{"compound": "rhombohedral Sn4CuNi2(10-11) surface", "space_group": "R-3m, No. 166", "system": "3.6 Å slab", "method": "DFT (LDA)", "E_surf [J m-2]": 1.12}
{"compound": "CaTiF6", "space_group": "Fm-3m", "system": "(001) surface, 8.2 Å film", "method": "SOGGA", "E_vac − E_VBM [eV]": 9.36}
{"compound": "tetragonal PdPt4Fe(1 1 0) surface", "space_group": "P4/mmm, No. 123", "system": "7.7 Å slab", "method": "DFT-PBEsol", "E_surf [J m-2]": 2.27}
{"compound": "tetragonal Bi2RhCa(1 0 1) surface", "space_group": "P4/nmm, No. 129", "system": "8.2 Å slab", "method": "DFT-HSE06", "workfunction [eV]": 4.05}
{"compound": "trigonal Pt2Si", "space_group": "P31m, No. 157", "system": "substitutional Au on the Pt site (AuPt) (11-fold site), sublattice concentration 1/18", "method": "DFT-PBEsol", "D(E) averaged from about 0.4 eV below to about 0.4 eV above E_F [states/eV per atom]": 0.141}
{"compound": "tetragonal PdRh2Si2(1 0 1) surface", "space_group": "P4/mbm, No. 127", "system": "10.3 Å slab", "method": "N12", "D(E) averaged from about 0.2 eV below to about 0.2 eV above E_F [states/eV per atom]": 0.468}
{"compound": "tetragonal Nb2CaSrO6", "space_group": "I-42m, No. 121", "system": "substitutional Mg on the Ca site (MgCa), sublattice concentration 1/4", "method": "DFT-PBEsol", "ΔE_sub [eV]": 2.26}
{"compound": "tetragonal V3S2", "space_group": "I4/mmm, No. 139", "system": "free-standing 2D crystal, 3-layer-thick film", "method": "r2SCAN+D3(BJ)", "mean NN distance [Å]": 2.397, "thickness d from the bottommost to the topmost atom [Å]": 20.06, "average layer spacing d_avg [Å]": 7.581}
{"compound": "monoclinic Ni7Pd4Fe", "space_group": "P2/m, No. 10", "method": "DFT-PBEsol", "average distance d_avg from Fe to the 12 nearest atoms [Å]": 2.579, "average distance d_avg from Pd to the 12 nearest atoms [Å]": 2.599}
{"compound": "MgZn2O3", "space_group": "Cc", "system": "S substituting for O (site 1 of 3), 1 in 18", "method": "DFT-PBEsol", "calculated widest DOS gap near the Fermi level E_F [eV]": 1.327, "calculated ε(lowest unoccupied) − ε(highest occupied) [eV]": 1.327, "observed": "MgZn2O3 (alloy, P63mc): band gap 3.99 eV (film, optical transmission)"}
{"compound": "rhombohedral MgTe", "space_group": "R3m, No. 160", "system": "substitutional Bi on the Te site (BiTe) (site 1 of 3), sublattice concentration 1/21", "method": "DFT (LDA)", "remark": "doubtful: it includes the strain energy of another functional's geometry", "ΔE_sub [eV]": 2.74}
{"compound": "6R-TaS2", "space_group": "R3m", "method": "r2SCAN+D3(BJ)+SOC", "D(E) averaged from about 0.4 eV below to about 0.4 eV above E_F [states/eV per atom]": 0.495}